InScN2 in R3m by PBE -> calculated band gap 1.35 eV
Ru2CoIrSi8 in R3m by PET-MAD-S 1.6 (machine-learned potential) -> volume 14.5 Å³ per atom
SrBaZr2O6 in P4/mmm, +0.75% uniaxial strain along [100] by r²SCAN -> lattice constant c 8.344 Å, density 5.705 g/cm³, mean distance to the nearest neighbour 2.255 Å, shortest distance from Ba to its first shell of neighbours 2.963 Å, longest distance from Ba to its first shell of neighbours 2.999 Å, mean transverse strain -0.148 %
Fe9Si4C2 in I-42m by PBE -> formation energy -0.08 eV per atom
NbWTe4 in P-6m2, -2% uniaxial strain parallel to [11-20] by rev-vdW-DF2 -> volume 25.8 Å³ per atom
Ga2AlPAs2 in Imm2, +1% isotropic strain within the (001) plane by RPBE -> electron effective mass 0.06 electron masses
PbSrRu2O6 in Amm2 by LDA -> volume 11.8 Å³ per atom
zinc-blende InSb by r²SCAN+rVV10 -> volume 34.8 Å³ per atom; vs experiment: volume = 33.85 Å³/atom (diffraction)
La2Co2GaAs in Imm2 by optB88-vdW -> density of states within about 0.2 eV of the Fermi level 0.898 states/eV per atom
TiSn2SSe5 in P3m1, +3% uniaxial strain along [11-20], other dimensions held by r²SCAN+D3(BJ) -> longest distance from Se to its first shell of neighbours 2.710 Å
HfTiO4 in P21/m by PBE (remark: doubtful) -> hole mass (harmonic mean over directions) 1.177 m_e
InAlN2 in P3m1, ordered P3m1 structure with 25% unlike-atom pairs by PET-OMat-S (machine-learned potential) -> volume 13.3 Å³ per atom
B2 TiCu in Pm-3m, CsCl-type starting geometry by PBEsol -> density of states within about 0.2 eV of the Fermi level 1.917 states/eV per atom, mean Fermi velocity 1.922 10⁵ m/s
Nb2CN in P4/mmm, [110], [001] shear strain component = +2.25% by PBEsol -> mean Fermi velocity 7.942 10⁵ m/s, energy relative to the unstrained cell 2.455 meV/atom, shear stress 3.269 GPa
Mg4SeTe3 in P3m1, -0.75% isotropic strain within the (0001) plane by PBE -> energy relative to the unstrained cell 0.715 meV/atom, mean in-plane stress, positive in tension -0.472 GPa
CdZnBr2I2 in Pmm2 by HSE06@PBE -> calculated smallest direct gap 3.004 eV